Computed values

V2MoO8 (Cm), sheet, 2 layers by B3LYP -> computed Eg^dir 2.688 eV
(110)-oriented zincblende AlN surface, film thickness 6.2 Å by DFT-PBEsol -> computed Eg^dir 2.721 eV [expt.: AlN (F-43m): smallest direct gap = 5.93 eV (film, spectroscopic ellipsometry)]
HfO2 (P42/nmc), (100) surface, 7.1 Å film by PBE0@PBE -> computed Eg^dir 6.239 eV [expt.: bulk HfO2 (monoclinic, P21/c): smallest direct gap = 5.61 eV (powder, 300 K, diffuse reflectance)]
3C-SiC (F-43m), (110) surface, 4.6 Å film, hydrogen-capped by optB88-vdW -> computed Eg^dir 3.082 eV [expt.: bulk SiC (cubic, F-43m): smallest direct gap = 6.0 eV (300 K)]
GaP, (11-20)-oriented film, ~8 Å thick, outermost P replaced by N by HSE06@PBE -> computed Eg^dir 1.808 eV
(11-20)-oriented rhombohedral HgMgTe₂ surface (R3m), film thickness 9.2 Å by HSE06@PBE -> computed Eg^dir 1.976 eV
half-Heusler TiPtGe (F-43m), (110) surface, 10.5 Å film by DFT-HSE06 -> computed Eg^dir 0.457 eV
(11-20)-oriented rhombohedral BiSb surface (R3m), film thickness 9.0 Å by HSE06@PBE -> computed Eg^dir 0.581 eV
Janus SnSSe by PBE+D3(BJ) -> computed Eg^dir 1.228 eV
rhombohedral ScAgS₂ (R3m) by LAK -> computed Eg^dir 2.566 eV
monoclinic SnMoO₅ (P2₁/m) by rev-vdW-DF2 -> computed Eg^dir 2.634 eV
orthorhombic SnGeSe₂ (Pmc2₁), 2D sheet, 1L by HSE06@PBE -> computed Eg^dir 1.700 eV
Bi2Se3 (Pnma) by DFT-HSE06 -> computed Eg^dir 1.436 eV [expt.: Bi2Se3 (rhombohedral, R-3m): band gap = 0.3 eV (single crystal)]
rhombohedral BiSbTe₃ (R3m), 2D sheet, 1L by r2SCAN+rVV10 -> computed Eg^dir 1.179 eV
(110)-oriented Nowotny–Juza LiCdAs surface, film thickness 6.7 Å by DFT-PBEsol -> computed Eg^dir 0.530 eV
(11-20)-oriented trigonal CdZn₂S₂Se surface (P3m1), film thickness 7.9 Å by HSE06@PBE -> computed Eg^dir 2.830 eV
rhombohedral SnSb₂Te₄ (R-3m) by DFT-HSE06 -> computed Eg^dir 0.441 eV
(111)-oriented Si surface, hydrogen-terminated film, 15.7 Å thick by DFT (LDA) -> computed Eg^dir 1.574 eV [expt.: bulk Si (Fd-3m): smallest direct gap = 3.4 eV (300 K)]
rhombohedral GeSb₂Se₂Te₂ (R3m), 2D sheet, 1L by r2SCAN+rVV10 -> computed Eg^dir 0.447 eV
monoclinic WMoSe₄ (C2/m) by DFT-HSE06 -> computed Eg^dir 1.693 eV [expt.: WMoSe4 (alloy, P63/mmc): smallest direct gap = 1.56 eV (optical absorption at room temperature)]
GeSnO4 (P21/c), (001) surface, 10.3 Å film by r2SCAN+D3(BJ)-ATM -> computed Eg^dir 1.636 eV
(11-20)-oriented rhombohedral MgZnO₂ surface (R-3m), film thickness 9.1 Å by DFT (LDA) -> computed Eg^dir 0.928 eV [expt.: MgZnO2 (alloy, P63mc): band gap = 4.5 eV (film)]
3R-MoSe₂, 2D sheet, 4 monolayers by DFT (LDA) -> computed Eg^dir 1.344 eV [expt.: bulk MoSe2 (P63/mmc): smallest direct gap = 1.54 eV (spectroscopic ellipsometry)]
4H-SnS2 (P63mc), sheet, 1 layer by HSEsol -> computed Eg^dir 2.634 eV [expt.: bulk SnS2 (CdI2 type, P-3m1): smallest direct gap = 2.88 eV (single crystal, forbidden direct transitions, optical absorption)]
perovskite MgGeO3 (Pnma) by HSE06@PBE -> computed Eg^dir 4.596 eV [expt.: MgGeO3 (Pbca): optical gap = 5.68 eV (polycrystal, 295 K, diffuse reflectance)]
InGa3AlP5 (R3m), (11-20) surface, 7.8 Å film by DFT-HSE06 -> computed Eg^dir 2.375 eV
(10-10)-oriented wurtzite ZnS surface, film thickness 9.8 Å by HSE06@PBE -> computed Eg^dir 3.510 eV [expt.: bulk ZnS (2H, P63mc): band gap = 3.91 eV (2 K, gap at Gamma)]
(010)-oriented monoclinic SnGeSTe surface (Cm), film thickness 6.3 Å by HSE06@PBE -> computed Eg^dir 1.321 eV
ferroelectric orthorhombic ZrO₂ by HSE06@PBE -> computed Eg^dir 6.051 eV [expt.: ZrO2 (monoclinic, P21/c): smallest direct gap = 5.3 eV (electron energy loss spectroscopy)]
(100)-oriented orthorhombic GaAlN₂ surface (Pmn2₁), film thickness 4.7 Å by DFT-PBEsol -> computed Eg^dir 1.649 eV
(001)-oriented cubic KF surface (Fm-3m), film thickness 16.3 Å by DFT-r2SCAN -> computed Eg^dir 5.978 eV [expt.: bulk KF (NaCl structure, Fm-3m): band gap = 11.0 eV (approximate value)]
(0001)-oriented alpha-quartz SiO₂ surface (P3₂21), film thickness 5.4 Å by DFT-PBEsol -> computed Eg^dir 3.632 eV [expt.: bulk SiO2 (P42/mnm): optical gap = 8.75 eV (single crystal, 290 K, optical absorption threshold)]